Task: estimate the BEEF-vdW result for Au2 Ba1 O4 in No. 88 (-1.2% uniaxial strain along [001]).
Answer: average volume per atom 16.1 A^3/atom
In the lab, unstrained Au2 Ba1 O4 (I41/a) shows a volume of 15.14 Å³/atom (diffraction).

Task: estimate the rSCAN result for Al1 As1 H1 Na1 in No. 186 (at 9 GPa).
Answer: average volume per atom 15.6 A^3/atom

Task: estimate the HSEsol+SOC result for Ca1 Cu2 Sn2 in No. 12.
Answer: average volume per atom 20.7 A^3/atom

Q: What does r2SCAN meta-GGA give for Ba1 Cd1 O1 S1 in No. 186?
A: The average volume per atom is 24.0 A^3/atom.

Q: What does HSE06 hybrid DFT give for Ir2 Li1 in No. 227?
A: The average volume per atom is 15.7 A^3/atom.

Task: estimate the DFT (PBEsol) result for Rb2In2SiGe3O12 in P1.
Answer: average volume per atom 13.6 A^3/atom

Task: estimate the DFT (PBEsol) result for C1 N1 Ti3 V1 in No. 44.
Answer: average volume per atom 12.2 A^3/atom

Task: estimate the r²SCAN+D3(BJ) result for Al1 As4 B1 In2 in No. 38 (at 2 GPa).
Answer: average volume per atom 22.1 A^3/atom

Q: What does DFT (PBEsol) give for Cd3 Mg1 S4 in No. 156 (+1.5% uniaxial strain along [0001])?
A: The average volume per atom is 24.3 A^3/atom.

Task: estimate the revTPSS result for RuPtGaAl in F-43m.
Answer: average volume per atom 13.7 A^3/atom

Q: What does r2SCAN meta-GGA give for Ba3 O8 Sb2 in No. 166 (+1.2% biaxial strain in the (0001) plane)?
A: The average volume per atom is 17.8 A^3/atom.

Q: What does r²SCAN+SOC give for Mo1 Nb1 Ta1 in No. 74?
A: The average volume per atom is 17.7 A^3/atom.

Task: estimate the HSE06 hybrid DFT result for MgHgTe2 in Pmn21.
Answer: average volume per atom 34.5 A^3/atom

Task: estimate the PET-MAD-S 1.6+D3(BJ) (machine-learned potential) result for S1 Se3 Sn1 Zr1 in No. 156 (at 0.5 GPa).
Answer: average volume per atom 24.8 A^3/atom

Q: What does DFT-LDA give for Ag2 Al2 La1 in No. 139?
A: The average volume per atom is 20.3 A^3/atom.

Q: What does BLYP give for Au1 In1 Pt1 in No. 74?
A: The average volume per atom is 23.3 A^3/atom.

Q: What does optB88-vdW give for Cd1 F6 Tl2 Zn1 in No. 123 (+1.2% biaxial strain in the (001) plane)?
A: The average volume per atom is 16.2 A^3/atom.

Q: What does HSE06 hybrid DFT give for TaNi6In in P4/mmm?
A: The average volume per atom is 12.2 A^3/atom.

Q: What does r2SCAN meta-GGA give for RbBeAs in P-6m2?
A: The average volume per atom is 24.4 A^3/atom.

Q: What does r2SCAN meta-GGA give for Nb2 Si6 Ta1 in No. 21?
A: The average volume per atom is 14.5 A^3/atom.

Q: What does HSE06 hybrid DFT give for Fe1 Ru1 Si1 Zr1 in No. 216?
A: The average volume per atom is 13.8 A^3/atom.

Q: What does BEEF-vdW give for indium orthoniobate in No. 216?
A: The average volume per atom is 30.3 A^3/atom.
When InNbO4 (P2/c) is measured, the volume is 11.96 Å³/atom (diffraction).

Task: estimate the r²SCAN+D3(BJ)-ATM result for Ruddlesden-Popper K3Zn2F7.
Answer: average volume per atom 14.3 A^3/atom
When it is measured, the volume is 14.60 Å³/atom (diffraction).

Q: What does HSE06 hybrid DFT give for Cu1 Pt1 Rh2 in No. 65?
A: The average volume per atom is 13.7 A^3/atom.